## Ni5Fe4Mn (P4/m)
DFT-r2SCAN results
volume: 11 Å³ per atom

## lanthanum yttriate (P6/mmm)
DFT-HSE06 results
volume: 20 Å³ per atom

## rock-salt gallium mononitride (Fm-3m)
PBEsol+D3(BJ) results
volume: 9 Å³ per atom
experiment: GaN (P63mc): volume 11.52 Å³/atom (diffraction)

## germanium(II) telluride (P2_1)
HSE06+D3(BJ) results
volume: 29 Å³ per atom
experiment: GeTe (Fm-3m): volume 26.81 Å³/atom (diffraction)

## Al3InPSb3 (Pm)
DFT-r2SCAN results
volume: 28 Å³ per atom

## SnAuPd4As2 (Immm)
DFT-HSE06 results
volume: 17 Å³ per atom

## GaScY (P4/nmm)
DFT-PBEsol results
volume: 23 Å³ per atom

## Hf3Zr3P2As2 (Cm)
PET-OMat-S (machine-learned potential) results
remark: doubtful: it relaxed to a cell whose proportions differ from the given one's by over 8%
volume: 20 Å³ per atom

## Ga2Si2O7 (C2/m)
DFT-HSE06 results
volume: 10 Å³ per atom

## IrWNbTa2 (Fmm2)
DFT-PBEsol results
remark: doubtful: it relaxed to a cell whose proportions differ from the given one's by over 8%
volume: 16 Å³ per atom

## Al2Au6Pd3Ni5 (C2)
DFT-PBEsol results
volume: 14 Å³ per atom

## Pd2MnHf3 (P4mm)
DFT-r2SCAN results
volume: 18 Å³ per atom

## W5V4 (I4/mmm)
DFT-PBEsol results
volume: 14 Å³ per atom

## Nb3AsP2 (Fdd2)
DFT-r2SCAN results
volume: 16 Å³ per atom

## ZrMo4 (I4/m)
MACE-MPA-0 (machine-learned potential) results
volume: 17 Å³ per atom

## V4Zr3HfC6N2 (Pm)
DFT-r2SCAN results
volume: 11 Å³ per atom

## AlGeTe3 (Cmc2_1)
r2SCAN+rVV10 results
volume: 30 Å³ per atom

## gamma-CsPbI3 (Pnma)
PET-MAD-S 1.6 (machine-learned potential) results
volume: 46 Å³ per atom
experiment: volume 44.39 Å³/atom (293 K, diffraction)

## gadolinium orthotantalate (P2/c)
SevenNet-l3i5 (machine-learned potential) results
volume: 13 Å³ per atom
experiment: volume 12.61 Å³/atom (diffraction)

## InTeS (Cmcm)
DFT (LDA) results
volume: 25 Å³ per atom

## Al4Ni2CoIr (I4mm)
DFT-r2SCAN results
volume: 12 Å³ per atom

## AgLa2LiO2Se2 (P-4m2)
DFT-r2SCAN results
volume: 20 Å³ per atom

## CuH (P63mc)
DFT-PBEsol results
volume: 8 Å³ per atom
experiment: volume 8.36 Å³/atom (diffraction)

## CuAg3Hg2Sn2Te8 (C2)
PET-MAD-S 1.6 (machine-learned potential) results
volume: 33 Å³ per atom